Simulation summary

DFT-PBE gives Ga5InN6 (P3m1, #156) (-0.5% biaxial strain parallel to (0001)) a theoretical min. direct gap of 0.699 eV.
HSE06@PBE gives CsLiPb2Cl6 (P4/mmm, #123) (under 4.5 GPa) a theoretical min. direct gap of 2.880 eV.
HSE06@PBE predicts that GeZrO4 (Cmmm, #65) has a theoretical min. direct gap of 3.067 eV.
DFT-PBEsol predicts that MgHgZnO3 (P3m1, #156) (remark: doubtful: the gap is so narrow that the bands may be crossed or inverted) has a theoretical min. direct gap of 0.121 eV.
GW (G0W0 from PBE) gives InAlSb2 (P3m1, #156) a theoretical min. direct gap of 0.944 eV.
GW (G0W0 from PBE) gives AlN (F-43m) a theoretical min. direct gap of 5.417 eV. Experiment gives AlN (F-43m) a smallest direct gap of 5.93 eV (film, spectroscopic ellipsometry).
RPBE gives InYAl2N4 (P-42m, #111) a theoretical min. direct gap of 1.778 eV.
DFT-HSE06 gives zinc-blende SiGe (F-43m, #216) (under 4 GPa) a theoretical min. direct gap of 3.301 eV.
WC predicts that a nanosheet of GeSc2Te4 (uniaxial strain of +1.6% parallel to the shortest primitive vector) has a theoretical min. direct gap of 1.117 eV.
PBE0@PBE predicts that wurtzite GaN has a theoretical min. direct gap of 4.066 eV. Experiment gives it a band gap of 3.44 eV (2H, direct).
PBE0@PBE predicts that Mg2Cd3Zn3O8 (P3m1, #156) (ε = +2.4% along [0001], all other strain components zero) has a theoretical min. direct gap of 2.361 eV.
PBE0@PBE predicts that PbSnI6 (R3, #146) (under uniaxial strain of -0.8% in the [11-20] direction) has a theoretical min. direct gap of 2.114 eV.
DFT-PBEsol predicts that YTaO4 (P2_1, #4) has a theoretical min. direct gap of 3.324 eV. When YTaO4 (C2/c) is measured, the band gap is 5.0 eV (transmittance).
DFT-PBE predicts that CSiO4 (R-3m, #166) (under 8 GPa) has a theoretical min. direct gap of 2.405 eV.
DFT-HSE06 gives TiGeO4 (P-421m) (on the lattice of SnGeO4) a theoretical min. direct gap of 2.875 eV.
DFT-r2SCAN predicts that LiAgH2 (Pmn2_1, #31) has a theoretical min. direct gap of 2.382 eV.
PBE0 predicts that Al4PAs3 (R3m, #160) (-1.5% biaxial strain parallel to (0001)) has a theoretical min. direct gap of 3.701 eV.
DFT-r2SCAN predicts that CsSnClIBr (P4/mmm, #123) (under uniaxial strain of +1.2% in the [100] direction) has a theoretical min. direct gap of 0.403 eV.
HSE06@PBE predicts that MgZnGe2O6 (R3, #146) (-1% biaxial strain parallel to (0001)) has a theoretical min. direct gap of 5.133 eV.
DFT-PBE gives tetragonal BaTiO3 (P4mm) (-1.2% uniaxial strain along [001]) a theoretical min. direct gap of 2.296 eV. In experiments on unstrained BaTiO3 (tetragonal, P4mm), the smallest direct gap is 3.05 eV (single crystal, 298 K, from k^2 extrapolation, optical absorption edge).
DFT-HSE06 gives wurtzite GaSb (in the AlSb lattice) a theoretical min. direct gap of 0.406 eV. In experiments on GaSb (P63mc), the band gap is 0.84 eV (nanostructure, monochromated valence EELS onset).
DFT-r2SCAN gives YCuTi2O6 (Pmn2_1, #31) a theoretical min. direct gap of 0.881 eV.
DFT (LDA) predicts that HfSi2N4 (Pm, #6) (under uniaxial strain of -2% in the [010] direction) has a theoretical min. direct gap of 2.388 eV.
DFT-HSE06 predicts that BaPbTi2O6 (P4mm, #99) (in the SrPbTi2O6 lattice) has a theoretical min. direct gap of 3.098 eV.